We ran DFT-PBE on HfW3Mo2N6 (space group C2/m) (at 6 GPa) and found that its longest Mo–neighbour distance in the first coordination sphere is 2.260 Å and its dilatation ΔV/V is -1.694 %.

Experimentally, Ba0.5Sr0.5TiO3 (alloy, Pm-3m) has an optical gap of 3.2 eV (film, spin-coated at 8000 rpm on Si(100), annealed 850 C, reflectance Tauc plot). We ran DFT-PBE on BaSrTi2O6 (space group Fm-3m) (+1.5% shear strain between [110] and [001]) and found that its calculated band gap Eg is 1.76 eV.

When CaMg2Bi2 (space group P-3m1) is calculated with DFT-PBEsol (remark: without LO-TO splitting), the ω_max(Γ) is 233 cm⁻¹.

In the lab, Ti (P63/mmc) shows a volume of 17.66 Å³/atom (diffraction). When Ti (space group Fm-3m) is calculated with DFT-PBE, the mean atomic volume is 17.3 Å³/atom.

We ran DFT (LDA) on ZnIn2S4 (space group Aem2) (remark: doubtful: it includes the strain energy of another functional's geometry) and found that its formation energy is -0.69 eV atom⁻¹.

We ran DFT-r2SCAN on Ge2SSe3 (space group C2) (ε_[001] = -1.6%, uniaxial) and found that its static dielectric constant κ is 9.1.

Experiment gives TiRu (Pm-3m) a volume of 14.47 Å³/atom (diffraction). When B2 TiRu is calculated with optB88-vdW, the mean atomic volume is 14.7 Å³/atom.

When BC8 Ge (external pressure of 2 GPa) is calculated with revPBE, the density of states within about 0.2 eV of the Fermi energy is 0.177 states/eV per atom.

When Mn6Cd2CN (space group P4/mmm) is calculated with DFT-PBE, the magnetic moment per atom is 1.82 μB per atom.

We ran DFT-PBEsol on a free-standing 2D crystal of SnSb2Te4 (under an in-plane biaxial strain of +1%) and found that its calculated band gap Eg is 0.52 eV.

When Ti2CoSi (space group F-43m) (-1% biaxial strain in the (001) plane) is calculated with DFT (LDA), the mean atomic volume is 12.6 Å³/atom.

When Hf4VC5 (space group I4/mmm) is calculated with DFT-PBE, the density of states within about 0.2 eV of the Fermi energy is 0.279 states/eV per atom.

When AlNbO4 (space group P-4m2) (external pressure of 5 GPa) is calculated with GW (G0W0 from PBEsol), the calculated band gap Eg is 3.65 eV.

We ran AM05 on Ti3Co3GeSi2 (space group P-6) and found that its mean atomic volume is 12.8 Å³/atom.

When SnSiC2 (space group P-6m2) (with the lattice vectors of GeSiC2) is calculated with r²SCAN+rVV10, the mean nearest-neighbor separation is 1.819 Å and the average nearest-neighbor distance at the 3-coordinate Sn site is 1.819 Å.

We ran SevenNet-l3i5+D3(BJ) (machine-learned potential) on GaAl2N3 (space group Immm) (under biaxial strain of +1% in the (001) plane) and found that its mean atomic volume is 8.8 Å³/atom.

When W2ZrS6 (space group P3m1) is calculated with GFN1-xTB (tight binding), the mean atomic volume is 18.3 Å³/atom.

When GeSiO4 (space group F-43m) (with the lattice vectors of SnSiO4) is calculated with B3LYP, the calculated band gap Eg is 3.89 eV.

We ran SevenNet-l3i5 (machine-learned potential) on In2GaAlS6 (space group R3) and found that its formation energy is -0.63 eV atom⁻¹.

When Mo2S3Te (space group P-6m2) is calculated with MACE-MPA-0+D3(BJ) (machine-learned potential), the mean atomic volume is 19.0 Å³/atom.

When MgCdNF (space group P-6m2) (at 5 GPa) is calculated with DFT-PBEsol, the calculated band gap Eg is 0.00 eV.

We ran DFT-PBE on Al4P2AsSb (space group Cm) and found that its mean atomic volume is 23.6 Å³/atom.

When RhPt2 (space group P-3m1) (under biaxial strain of +0.75% in the (0001) plane) is calculated with CHGNet 0.3.0 (machine-learned potential), the elastic strain energy is 1.259 meV/atom and the average of the two in-plane principal stresses (tension taken as positive) is 1.825 GPa.

When Ge2ZrTiO6 (space group P4mm) is calculated with DFT-PBE, the me* is 0.44 mₑ.

When Cs2RbTaSe8 (space group I-42m) is calculated with DFT (LDA), the stiffness matrix element C13 is 10.00 GPa, the stiffness matrix element C33 is 46.62 GPa and the stiffness matrix element C44 is 5.50 GPa.

We ran DFT-PBE on K2TaNbO6 (space group Pm) (ε = +4.5% along [001], all other strain components zero) and found that its calculated smallest valence-to-conduction band gap at the same k-point is 2.739 eV.

When a sheet of SnMgO2 (+2% biaxial strain in its plane) is calculated with DFT-PBEsol, the E_vac − E_VBM is 5.17 eV.

When Sr5Cr5Si6 (space group Cm) is calculated with DFT-PBEsol, the mean atomic volume is 23.8 Å³/atom.

When SnSi2O6 (space group C222) (ε_[010] = -2.4%, uniaxial) is calculated with DFT-PBE, the calculated smallest valence-to-conduction band gap at the same k-point is 3.512 eV.

We ran HSE06@PBE on BiAlO3 (space group R3m) (under biaxial strain of -3% in the (0001) plane) and found that its calculated band gap Eg is 3.95 eV.

When TiMo5 (space group P4/mmm) (ε_[100] = +2%, uniaxial) is calculated with CHGNet 0.3.0 (machine-learned potential), the elastic strain energy is 2.726 meV/atom and the uniaxial stress (+ tensile, − compressive) is 2.761 GPa.

We ran r²SCAN+rVV10 on Pb2Sn2TeSSe2 (space group P4/mmm) and found that its mean atomic volume is 28.6 Å³/atom.